formula, space group, case, theory, remark, result, experiment
MgSnO₃ (magnesium metastannate), R3c, -, HSE06 hybrid DFT, -, lattice constant a 5.231 Å; lattice constant c 14.03 Å; density 5.724 g/cm³; mean distance to the nearest neighbour 2.031 Å; shortest distance between two atoms 2.030 Å, -
LaSbO₄ (lanthanum orthoantimonate), C2/c, -, HSE06 hybrid DFT, -, lattice constant a 7.183 Å; lattice constant b 11.35 Å; lattice constant c 5.089 Å; density 6.476 g/cm³; mean distance to the nearest neighbour 2.016 Å; β of the conventional cell 126.7 °, -
CaAuBi₂, I4/mmm, -, DFT (PBEsol), -, lattice constant a 4.689 Å; lattice constant c 18.81 Å; density 10.52 g/cm³; mean distance to the nearest neighbour 3.112 Å; shortest distance between two atoms 2.986 Å, -
BaMg2P2O8, P-3, -, HSE06 hybrid DFT, -, lattice constant a 5.337 Å; lattice constant c 8.103 Å; density 3.123 g/cm³; mean distance to the nearest neighbour 1.681 Å; shortest distance between two atoms 1.508 Å, -
ScPtAu, I4mm, "Ti substituting for Sc, 11.1% Ti", r2SCAN meta-GGA, -, lattice constant a 3.460 Å; lattice constant c 8.776 Å; mean distance from the doped site to its 10 nearest neighbours 2.815 Å; change in volume per atom -0.947 %, -
La3Ir8In, Cm, "Ag substituting for Ir (site 2 of 4), 1 in 24", r2SCAN meta-GGA, -, lattice constant a 9.392 Å; lattice constant b 5.413 Å; lattice constant c 9.409 Å; mean distance from the doped site to its 6 nearest neighbours 2.800 Å; change in volume per atom 0.432 %, -
Cd₂Zn₅S₆Se, R3m, -, HSE06 hybrid DFT, -, lattice constant a 3.939 Å; lattice constant c 68.42 Å, -
Hf₃In, P6₃/mmc, -, r2SCAN meta-GGA, -, lattice constant a 6.254 Å; lattice constant c 5.093 Å; density 12.52 g/cm³; mean distance to the nearest neighbour 3.119 Å; mean distance from In to its 12 nearest neighbours 3.123 Å, -
CaAgRhH6, F-43m, "Ni substituting for Rh, 1 in 4", r2SCAN meta-GGA, -, lattice constant a 6.960 Å; mean distance from the doped site to its 6 nearest neighbours 1.542 Å; change in volume per atom -2.203 %, -
LaVN2, P31, -, r2SCAN meta-GGA, -, lattice constant a 5.577 Å; lattice constant c 6.632 Å, -
Li₄Sr₃Si₂N₆, C2/m, -, r2SCAN meta-GGA, -, lattice constant a 6.117 Å; lattice constant b 9.649 Å; lattice constant c 6.193 Å, "a = 6.127 Å (single crystal, 200 K, single-crystal X-ray diffraction, on the paper's own axes)"
Pd2Ge, P31m, "Sb substituting for Ge (site 2 of 2), 1 in 9", r2SCAN meta-GGA, -, lattice constant a 6.724 Å; lattice constant c 3.519 Å; mean distance from the doped site to its 9 nearest neighbours 2.718 Å; change in volume per atom 1.841 %, -
Sc₃PTe, P2₁/m, "Br_Te, 1 in 6", r2SCAN meta-GGA, -, lattice constant a 6.437 Å; lattice constant b 3.902 Å; lattice constant c 8.675 Å; mean distance from the doped site to its 8 nearest neighbours 3.091 Å; change in volume per atom -0.465 %, -
La₂RuFeSi₄, Amm2, -, DFT (PBEsol), -, lattice constant a 4.078 Å; lattice constant b 4.196 Å; lattice constant c 16.94 Å, -
La3Rh7Au2, C2/m, -, r2SCAN meta-GGA, -, lattice constant a 9.359 Å; lattice constant b 5.403 Å; lattice constant c 9.403 Å, -
MgGa, P6̄m2, "Si_Ga, 1 in 18", r2SCAN meta-GGA, -, lattice constant a 3.179 Å; lattice constant c 4.410 Å; mean distance from the doped site to its 12 nearest neighbours 2.976 Å; change in volume per atom -0.320 %, -
NaLiPo₂Se₂S₂, F222, -, DFT (PBEsol), "doubtful: the k-mesh, or the interpolation on it, may be too coarse", lattice constant a 8.196 Å; lattice constant b 8.221 Å, -
KOsOCl4, P-1, -, r2SCAN+D3(BJ), -, lattice constant a 3.706 Å; lattice constant b 6.342 Å; lattice constant c 7.224 Å; density 4.170 g/cm³; mean distance to the nearest neighbour 2.316 Å; mean distance from Os to its 2 nearest neighbours 1.853 Å, -
CaGa₄O₇, C2/c, "H_O (site 3 of 4), 1 in 14", r2SCAN meta-GGA, -, lattice constant a 12.94 Å; lattice constant b 9.147 Å; lattice constant c 5.695 Å; mean distance from the doped site to its 2 nearest neighbours 1.808 Å; change in volume per atom 0.263 %, -
WHg₂TlF₆, Immm, "S_F (site 1 of 2), 1 in 18", r2SCAN meta-GGA, -, lattice constant a 5.903 Å; lattice constant b 7.520 Å; lattice constant c 10.05 Å; mean distance from the doped site to its nearest neighbour 2.154 Å; change in volume per atom 2.615 %, -
NbTe₄ (niobium tetratelluride), C2/c, -, DFT (PBEsol), -, lattice constant a 9.181 Å; lattice constant b 9.202 Å; lattice constant c 6.781 Å, -
La₂W₂O₉, P1̄, "Ti_La (site 1 of 2), 1 in 4", HSE06 hybrid DFT, -, lattice constant a 6.996 Å; lattice constant b 7.357 Å; lattice constant c 7.293 Å; mean distance from the doped site to its 9 nearest neighbours 2.496 Å; change in volume per atom -2.500 %, -
Zr₄Co₇Ge₃Si₃, R3m, -, r2SCAN meta-GGA, -, lattice constant a 10.97 Å; lattice constant c 6.730 Å, -
NbMoCo5Al, Amm2, -, r2SCAN meta-GGA, -, lattice constant a 4.138 Å; lattice constant b 5.274 Å; lattice constant c 8.755 Å; density 8.873 g/cm³; mean distance to the nearest neighbour 2.455 Å; mean distance from Nb to its 12 nearest neighbours 2.586 Å, -
beta-magnesium orthosilicate, -, "Na_Mg (site 1 of 3), 1 in 8", r2SCAN meta-GGA, -, lattice constant a 5.773 Å; lattice constant b 11.49 Å; lattice constant c 8.267 Å; mean distance from the doped site to its 6 nearest neighbours 2.189 Å; change in volume per atom 1.870 %, -
Cu₂CdGeTe₄, Fmm2, -, DFT (PBEsol), -, lattice constant a 8.669 Å; lattice constant b 8.695 Å; lattice constant c 11.90 Å; density 6.089 g/cm³; mean distance to the nearest neighbour 2.590 Å; mean distance from Cu to its 4 nearest neighbours 2.544 Å, "Cu2CdGeTe4 (stannite, I-42m): density = 6.12 g/cm³ (300 K, X-ray)"
Sn₃GeS₃Se₅, P3m1, -, r2SCAN+rVV10, -, lattice constant a 3.709 Å; lattice constant c 24.40 Å, -
ε-Fe₅Al₈, -, "Au_Al (12-fold site), 1 in 16", DFT (PBEsol), -, lattice constant a 8.763 Å; mean distance from the doped site to its 12 nearest neighbours 2.638 Å; change in volume per atom 1.292 %, -
Mg₂Pd₃Sn₂, R3m, -, r2SCAN meta-GGA, -, lattice constant a 4.514 Å; lattice constant c 21.90 Å, -
Ni₂AlGe₃, C222₁, -, r2SCAN meta-GGA, -, lattice constant a 5.656 Å; lattice constant b 10.73 Å; lattice constant c 5.661 Å; density 7.000 g/cm³; mean distance to the nearest neighbour 2.449 Å; mean distance from Ge to its 4 nearest neighbours 2.470 Å, -
SnGe₄C, Cm, "In_Ge (next to 1 C), 6.25% In", r2SCAN meta-GGA, -, lattice constant a 13.01 Å; lattice constant b 3.767 Å; lattice constant c 5.585 Å; mean distance from the doped site to its nearest neighbour 2.197 Å; change in volume per atom 1.526 %, -
VNi2Zn, Cmmm, -, r2SCAN meta-GGA, -, lattice constant a 3.625 Å; lattice constant b 3.645 Å; lattice constant c 7.013 Å; density 8.379 g/cm³; mean distance to the nearest neighbour 2.518 Å; mean distance from V to its 12 nearest neighbours 2.545 Å, -